DFT results

| crystal | space group | system | functional | remark | result | measured |
|---|---|---|---|---|---|---|
| CaPbZr2O6 | Pmm2, orthorhombic | - | WC | - | formation enthalpy -2.90 eV per atom | - |
| Sb2Se2Te | R3m, rhombohedral | sheet, 2 layers | DFT-LDA | doubtful | electron affinity 5.17 eV | - |
| 3R-molybdenum ditelluride | - | sheet, 2 layers | HSE06@PBE | - | calculated bandgap energy 1.46 eV | MoTe2 (P63/mmc): optical gap = 1.07 eV (film, 2 layers, room-temperature photoluminescence) |
| wurtzite aluminum phosphide | - | - | HSE | - | calculated maximum gap around the Fermi energy 2.679 eV; calculated energy gap between occupied and unoccupied states 2.679 eV | AlP (F-43m): band gap = 2.45 eV (300 K, indirect absorption edge) |
| MoC | - | (10-10) film, about 10 Å thick, with As for the outermost C | DFT-LDA | - | electronic density of states near the Fermi level (within about 0.2 eV) 0.596 states/eV per atom | - |
| MoVTe4 | P-6m2, hexagonal | - | LDA (VWN) | - | electronic density of states near the Fermi level (within about 0.4 eV) 0.410 states/eV per atom; spin polarisation in the vicinity of the Fermi level -16.00 %; maximum spin magnetic moment on a single atom 0.774 μ_B | - |
| HfSeTe | P3m1 | sheet, 1 layer | r²SCAN+D3(BJ) | - | calculated bandgap energy 0.23 eV | - |
| TaTi3Si4 | Pmmm, orthorhombic | neutral antisite Ti on the Si sublattice (site 1 of 2), 32-atom cell | GGA-PBEsol | - | average outward movement of the atoms coordinating the defect site -0.004 Å; max. displacement of host atoms 0.130 Å | - |
| Bi2SSe2 | R-3m, rhombohedral | - | PBE+D3(BJ) | - | lattice parameter along the a axis 4.092 Å; c 28.04 Å; calculated density 7.448 g/cm³; mean NN distance 2.876 Å; average interlayer distance d 9.348 Å | - |
| NiFe(100) surface | Pmmn, orthorhombic | 7.5 Å film | GGA-PBEsol | - | net magnetization 1.67 μB per atom | - |
| TiSn2Se6 | R-3 | neutral Ti-on-Sn antisite, 36-atom cell, from the pure elements | PBE+D3(BJ) | - | defect formation enthalpy ΔHf -2.34 eV | - |
| WMo2 | C2/m, monoclinic | - | vdW-DF2 | - | electronic density of states near the Fermi level (within about 0.2 eV) 0.564 states/eV per atom | - |
| ZrTaC2(110) surface | P4/mmm, tetragonal | 9.2 Å film | GGA-PBE | - | mean NN distance 2.214 Å; slab thickness between the outermost nuclei 6.944 Å; shortest interatomic distance 2.077 Å | - |
| Ge3Si3N8 | C2, monoclinic | Al substitutional on Si (site 2 of 2), 1 in 6 | DFT-LDA | - | calculated maximum gap around the Fermi energy 2.877 eV; calculated energy gap between occupied and unoccupied states 0.000 eV | - |
| TiMoS2Se2 | P3m1 | neutral Se-on-Mo antisite, 24-atom cell | rVV10 | - | average outward movement of the atoms coordinating the defect site 0.122 Å; max. displacement of host atoms 0.220 Å | - |
| Mg4ZnS5(100) surface | C2/m, monoclinic | 21.2 Å film | GGA-PBE | - | ionisation energy 5.01 eV | - |
| Pd2Ni2SiGe3 | Pm, monoclinic | Mn substitutional on Ni (next to 4 Ge, 4 Pd and 2 Si), under +3% of biaxial strain in the (001) plane (on the ordered crystal's own axes), 12.5% Mn | r²SCAN | - | electronic density of states near the Fermi level (within about 0.4 eV) 0.303 states/eV per atom; spin polarisation in the vicinity of the Fermi level -9.01 %; total spin moment per cell 2.587 μ_B; maximum spin magnetic moment on a single atom 2.784 μ_B | - |
| Al13Os4 | C2/m, monoclinic | Sn substitutional on Al (site 1 of 7), 7.69% Sn | GGA-PBE | - | lattice parameter along the a axis 17.94 Å; length of lattice vector b 4.277 Å; c 7.824 Å; average distance from the dopant site to its 10 nearest neighbors 2.941 Å; atomic volume change ΔΩ/Ω0 2.552 % | - |
| Zr2SiGe(010) surface | Pmn21, orthorhombic | 21.0 Å film | optB88-vdW | - | calculated bandgap energy 0.00 eV | - |
| KNaI2 | R-3m, rhombohedral | - | PET-MAD-S 1.6 (machine-learned potential) | - | formation enthalpy -1.72 eV per atom | - |
| zirconium monogermanide | - | (10-10) film, about 10 Å thick, with Al for the outermost Ge | GGA-PBE | - | E_vac − EF 4.06 eV | - |
| ZrO2 | P42/nmc | P substituting for O, 1 in 16 | GGA-PBE | - | calculated maximum gap around the Fermi energy 1.567 eV; calculated energy gap between occupied and unoccupied states 0.320 eV | undoped ZrO2 (tetragonal, P42/nmc): band gap = 5.8 eV |
| antimony telluride | Pnma, orthorhombic | - | DFT-LDA | - | electron effective mass m* 0.20 m_e | - |
| niobium phosphide(11-20) surface | P-6m2, hexagonal | 9.9 Å film | GGA-PBEsol | - | mean NN distance 2.482 Å; slab thickness between the outermost nuclei 8.190 Å; shortest interatomic distance 2.433 Å | - |
| MgCd3Zn2O6 | Cm, monoclinic | - | MACE-MPA-0 (machine-learned potential) | - | polycrystalline transverse sound velocity 2.473 km s⁻¹; Debye temperature ΘD from the average sound velocity 361.5 K | - |
| Bi3SbSe2Te4 | Pm, monoclinic | - | MACE-MPA-0+D3(BJ) (machine-learned potential) | without LO-TO splitting | highest optical phonon frequency at Γ 174 cm⁻¹ | - |
| NbW2CN2 | P3m1, trigonal | neutral vacant N site (next to 6 W), 24-atom cell, from the pure elements | GGA-PBE | - | defect formation enthalpy ΔHf 1.81 eV | - |
| zinc-blende GaBi | F-43m | (110) surface, 13.4 Å film | PBE+D3(BJ) | - | E_vac − EF 4.04 eV | - |
| Cr2In(100) surface | I4/mmm, tetragonal | 9.0 Å film | r²SCAN+rVV10 | - | E_vac − EF 4.14 eV | - |
| LiBaP | P31m | C substituting for P (next to 3 Ba and 6 Li), 1 in 9 | GGA-PBEsol | - | energy of substitution 5.22 eV | - |
| BaPbS2O6 | P21/m, monoclinic | - | GGA-PBEsol | - | calculated density 5.452 g/cm³; mean NN distance 1.752 Å; lattice parameter along the a axis 6.930 Å; length of lattice vector b 5.486 Å; c 8.088 Å; conventional unit cell angle β 91.16 ° | - |
| Cu6Zn(100) surface | C2/m, monoclinic | 5.1 Å film | PBEsol+D3(BJ) | - | E_vac − EF 4.43 eV | - |